Calculated properties

With PET-OMat-S (machine-learned potential), we obtain for Al5 Bi2 Sb3 (space group #160) a G_VRH of 25.75 GPa, a Young's modulus (Voigt–Reuss–Hill average) of 64.58 GPa, an elastic stiffness c11 of 82.47 GPa, an elastic stiffness c12 of 27.05 GPa, an elastic stiffness c13 of 21.23 GPa and an elastic stiffness c33 of 89.72 GPa.

Calculations on LiNbO3 (space group R-3c) (at 12 GPa) with PBEsol yield a cell parameter a of 5.072 Å, a unit-cell edge length c of 13.33 Å, a crystallographic density Dx of 4.958 g/cm³, a mean nearest-neighbour distance of 1.887 Å and a min. NN distance for Nb of 1.955 Å. Experimentally, LiNbO3 (R-3c) at ambient pressure has a = 5.138, c = 13.499 Å (diffraction). Experimentally, LiNbO3 (R3c) at ambient pressure has a density of 4.64 g/cm³ (298 K).

With PBE, we obtain for the niobium oxide Nb2O5 (space group #10) a volume of 14.1 Å^3/atom. When Nb2O5 (C2/c) is measured, the volume is 11.91 Å³/atom (diffraction).

With LDA, we obtain for S5 Se1 Sn3 (space group #156) a theoretical bandgap of 0.70 eV.

Calculations on CuS (space group P42/mmc) (+0.8% uniaxial strain along [100]) with MACE-MPA-0 (machine-learned potential) yield an elastic strain energy of 0.239 meV atom⁻¹ and a stress along the uniaxial loading direction (positive for tension) of 0.538 GPa.

With r²SCAN, we obtain for the sodium lanthanum vanadium oxide NaLa4VO8 (space group #65) a maximum site-projected spin moment of 1.720 Bohr magnetons.

Calculations on the aluminum indium gallium oxide AlInGa2O6 (space group #164) with r²SCAN yield a softest optical mode frequency at q = 0 (negative if unstable) of 101.5 cm^-1.

Calculations on Al2PAs (space group R3m) (+1.5% uniaxial strain along [0001]) with PET-MAD-S 1.6+D3(BJ) (machine-learned potential) yield a volume of 21.6 Å^3/atom.

With PBEsol, we obtain for the lanthanum nickel zinc antimonide La2NiZnSb4 (space group #115) a density of states within about 0.2 eV of the Fermi energy of 0.326 states/eV per atom.

With MS2, we obtain for intermetallic AgInBi2 (space group #71) ((001) biaxial strain, ε = -1%) a density of states within about 0.2 eV of the Fermi energy of 0.475 states/eV per atom and an average Fermi velocity of 9.033 10⁵ m/s.

With r2SCAN+D3(BJ), we obtain for Br1 Ga2 Sb1 (space group #8) a volume of 29.1 Å^3/atom.

With HSE06, we obtain for SnSi9 (space group I-4m2) (on the lattice of GeSi9) a theoretical direct gap Eg,dir of 0.709 eV.

With PBE, we obtain for intermetallic Ru2PtNi (space group #99) ((001) biaxial strain, ε = +2.4%) a cell parameter a of 2.761 Å, a unit-cell edge length c of 7.271 Å, a crystallographic density Dx of 13.65 g/cm³, a mean nearest-neighbour distance of 2.627 Å, a shortest center-to-vertex distance in the Ni coordination polyhedron of 2.619 Å and a maximum distance from Ni to its first-shell neighbors of 2.761 Å.

Calculations on Br1 Cl4 Li5 (space group #139) (at a pressure of 8 GPa) with r2SCAN+rVV10 yield a softest optical mode frequency at q = 0 (negative if unstable) of 78.36 cm^-1.

Calculations on the strontium calcium titanium oxide SrCaTi2O6 (space group #63) with PW91 yield a theoretical direct gap Eg,dir of 2.075 eV.

Calculations on hexagonal GeSb4Te7 (space group P-3m1) (-1% uniaxial strain along [0001]) with GLLB-SC yield a theoretical bandgap of 0.26 eV. In experiments on GeSb4Te7 (amorphous), the optical gap is 0.5 eV (film, optical transmission).